Simulation summary

[PW91] W2S3Se, sheet, +2% biaxial strain in its plane: electron effective mass = 0.30 m₀
[SevenNet-l3i5 (machine-learned potential)] bcc Cs, ε_biax = -1.5% in the (111) plane (remark: doubtful: the result may have an error that comes from the set-up or the analysis): cell volume per atom = 106.7 A^3/atom [observed: unstrained Cs (Im-3m): volume 110.45 Å³/atom (5 K, diffraction)]
[SevenNet-0+D3(BJ) (machine-learned potential)] orthorhombic BaTiO3: structural energy difference relative to the P63/mmc form = -9.74 meV/atom
[PBEsol] La2MnTiS6 [Fm-3m, cubic]: net magnetic moment μ = 0.28 μB per atom
[r2SCAN] ordered NbS0.5Se1.5, 2D sheet: D(E) averaged from about 0.2 eV below to about 0.2 eV above EF = 0.737 states/eV per atom, average in-plane Young's modulus of the sheet = 88.45 N/m
[PBEsol] ordered Ba0.5Sr0.5TiO3 [Pm, monoclinic], +0.75% [010] uniaxial strain (remark: doubtful: the cells may differ in a second way, such as a distortion that only some of them made, so their differences needn't come from the stated change): electron effective mass = 0.58 m₀
[rev-vdW-DF2] In2Ga3AlSb6 [P3m1, trigonal], ε_biax = +1% in the (0001) plane: theoretical electronic band gap = 0.00 eV
[PBE] AuTe2Cl [Cmcm, orthorhombic]: d_max from Cl to its first coordination shell = 3.661 angstrom